DFT results

When Sn2GeSi in Pmm2 is calculated with MACE-MPA-0 (machine-learned potential), the bulk modulus is 51 GPa.
Experimentally, Ge (Fd-3m) has a bulk modulus of 77 GPa (diamond structure, single crystal). We ran PBEsol on Ge and found that its bulk modulus is 68 GPa.
Measurements on CaO (Fm-3m) find a bulk modulus of 113 GPa. We ran rigid-ion Morse (force field) on rock-salt CaO in Fm-3m and found that its bulk modulus is 120 GPa.
We ran MACE-MPA-0 (machine-learned potential) on La2TiFeO6 in Amm2 and found that its bulk modulus is 45 GPa.
When LiSbS2 in P-3m1 is calculated with PBE, the bulk modulus is 42 GPa.
When Ru₂Co₃Ag₅ in #187 is calculated with SevenNet-0 (machine-learned potential), the bulk modulus is 133 GPa.
Measurements on AlSb (F-43m) find a bulk modulus of 58.2 GPa. When AlSb is calculated with PET-OMat-S (machine-learned potential), the bulk modulus is 49 GPa.
We ran PET-OMAD-S (machine-learned potential) on LiPSe₂ in #9 and found that its bulk modulus is 23 GPa.
When Cu₂GaScO₄ in #164 is calculated with PBEsol, the bulk modulus is 154 GPa.
When FeIr₆Au in #123 is calculated with MACE-MPA-0 (machine-learned potential), the bulk modulus is 305 GPa.
We ran PET-OMat-S (machine-learned potential) on Ga₂TaNbN₄ in #187 and found that its bulk modulus is 263 GPa.
We ran MACE-MPA-0 (machine-learned potential) on Mn₆GaSn in #187 and found that its bulk modulus is 71 GPa.
When HfPtS4 in P2/m is calculated with PBE+D3(BJ), the bulk modulus is 42 GPa.
When Au₄GeSiSb₄ in #38 is calculated with MACE-MPA-0 (machine-learned potential), the bulk modulus is 49 GPa.
We ran PBE on Ag₃IBr₂ in #164 and found that its bulk modulus is 37 GPa.
We ran PBEsol on Y2CaSe4 in Fd-3m and found that its bulk modulus is 52 GPa.